First-principles data

1. Li2BaTa2O7 in I4/mmm, -1.5% uniaxial strain along [110]: PBEsol V/N 12.0 A^3/atom
2. GaAl2PAs2 in P3m1, +1% isotropic strain within the (0001) plane: PBEsol (remark: doubtful) relative permittivity εr (electronic contribution, averaged over directions) 10.42, static refractive index n(0) averaged over directions 3.228
3. Ge3SiO8 in C2, +2% uniaxial strain along [100]: PET-OMat-S (machine-learned potential) V/N 15.7 A^3/atom
4. ordered W0.5Mo0.5Se2 in P-6m2, -1% isotropic strain within the (0001) plane: SevenNet-l3i5+D3(BJ) (machine-learned potential) strain energy per atom 2.651 meV/atom, average in-plane normal stress (+ tensile, − compressive) -2.156 GPa
5. FeOF in Pmn21, -2.4% isotropic strain within the (001) plane: PET-OMat-S (machine-learned potential) V/N 11.4 A^3/atom
6. ordered Sc0.375Al0.625N in Cm: PBEsol E_form -1.54 eV/atom
7. rock-salt SrS in Fm-3m: PBE V/N 27.9 A^3/atom; vs expt.: volume = 27.26 Å³/atom (diffraction)
8. cubic SrCl2: PBE calculated direct band gap 5.517 eV; vs expt.: band gap = 7.5 eV (Cl K and L2)
9. Li3Ag2CrF8 in R-3m: PBE+U magnetic moment 0.21 Bohr magnetons per atom
10. Sn2W2S7Se in P3m1: PBE+D3(BJ) theoretical density 6.347 g/cc, mean nearest-neighbour distance 2.515 Å, lattice parameter a 3.362 Å, lattice constant c 24.28 Å, ⟨d⟩ from the W site to its 6 NNs 2.457 Å
11. HfMn3Fe3Ge6 in P2: PET-OMat-S (machine-learned potential) E_form -0.27 eV/atom
12. Li4SrSe2I2 in P4/mmm, +3% [001]/[100] shear strain: HSE06@PBE calculated bandgap energy 3.09 eV
13. AlInGa4As6 in Cm, +3.6% (001) biaxial strain, out-of-plane dimension fixed: PBEsol (remark: without LO-TO splitting) highest-frequency Γ mode without LO–TO splitting 324 cm^-1
14. TbYAl4 in P6/mmm: PBEsol magnetic moment 1.01 Bohr magnetons per atom
15. Sc2PBr in P4/mmm, at 12 gigapascals: PBEsol V/N 16.2 A^3/atom
16. NiF2, atomically thin sheet: PW91+U highest spin moment of any atom 1.851 μ_B
17. NbS2 in P-3m1: GFN1-xTB (tight binding) V/N 15.3 A^3/atom
18. NaAlSiO4 in P63: mBJ me* 0.59 m₀
19. Ti3Mn3InP in Amm2: r2SCAN (remark: doubtful) magnetic moment 0.49 Bohr magnetons per atom
20. LiAg in Pm-3m, with the lattice vectors of ScAg: PBEsol N(E) within ~0.2 eV of EF 0.304 states/eV per atom, mean Fermi speed 8.982 10⁵ m/s, elastic constant C11 9.52 GPa, elastic constant C12 11.76 GPa, elastic constant C44 18.88 GPa
21. K2PbSnO3 in C2: PBEsol reciprocal of the direction-averaged inverse hole effective mass 0.232 m₀
22. Pb3ZrTi2O9 in Pm: PBE E_form -2.38 eV/atom
23. Pb5SeTe4 in R-3m, -4.5% uniaxial strain along [11-20]: HSE06 calculated bandgap energy 0.48 eV
24. PbIn2ZrO6 in R32: TPSS calculated direct band gap 2.151 eV
25. Ga2ScAlO6 in P1, +0.5% isotropic strain within the (100) plane: PBEsol maximum distance from Al to its first-shell neighbors 2.086 Å, strain perpendicular to the (100) plane -0.532 %
26. In2GaP2Bi in P3m1, -1% isotropic strain within the (0001) plane: SevenNet-l3i5 (machine-learned potential) V/N 28.0 A^3/atom
27. ordered Zr0.5Hf0.5O2 in Cmmm: PBEsol shear modulus (VRH average) 100.4 GPa, Hill-averaged Young's modulus 261.4 GPa, speed of sound (shear waves, polycrystal) 3.692 km/s, Debye temperature from elastic constants 528.6 K
28. ordered GaSe0.25S0.75 in P3m1: revPBE+D3(BJ) reciprocal of the direction-averaged inverse hole effective mass 0.332 m₀
29. TaNbO5 in Pmc21, uniaxial [010] strain of +1.5%: HSE06@PBE calculated bandgap energy 4.54 eV
30. PbSe, atomically thin sheet: r2SCAN conduction band minimum below the vacuum level 2.94 eV
31. ordered W0.5Mo0.5S2, atomically thin sheet: HSE06@PBE calculated direct band gap 2.374 eV
32. ZrPtS4 in P2/m, +1.6% (100) biaxial strain, out-of-plane dimension fixed: PBE+D3(BJ) mean nearest-neighbour distance 2.457 Å, shortest Zr nearest-neighbour distance 2.559 Å, maximum distance from Zr to its first-shell neighbors 2.568 Å